Calculated properties

Cd2HgTe3 [Cmc21], (110) surface, 13.8 Å film / r²SCAN+rVV10 / ionization energy 5.47 eV
Rh3CoNi3Al7 [P1] / DFT-r2SCAN / lattice constant a 4.164 Å / lattice constant b 5.069 Å / lattice constant c 8.723 Å
SrPd₅Bi₂, (001) slab, ~12 Å thick, indexed on the ordered crystal's axes, outermost Bi replaced by Sb / DFT-PBEsol / mean distance to the nearest neighbour 2.713 Å / height between the outermost atoms 10.83 Å / distance from a replaced site to the nearest atom of the rest of the film 2.568 Å
Sr₂SnO₄ [P4₂/ncm], Mo_Sn, 1/4 substitution / SCAN0 / calculated gap between filled and empty levels 3.055 eV / net spin moment of the cell 2 μB
ScFeGe [P4/nmm], Cr substituting for Fe, 1 in 8 / PBEsol+DMFT / largest lasting moment of a d shell in the paramagnet 1.940 μB / largest instantaneous moment of a d shell 2.704 μB
GaTaO4 [C2/m], (100) surface, 6.0 Å film / DFT-HSE06 / ionization energy 5.57 eV
CaPd4In2Sn [R-3m], neutral In-on-Pd antisite (14-fold site), 32-atom cell / HSE12s / density of states within about 0.4 eV of the Fermi level 0.289 states/eV per atom
UCuAs₂ [P4/nmm] / DFT-PBEsol / net magnetic moment 0.53 μB/atom; vs experiment: saturation moment per atom 0.3175 μB (single crystal, magnetisation)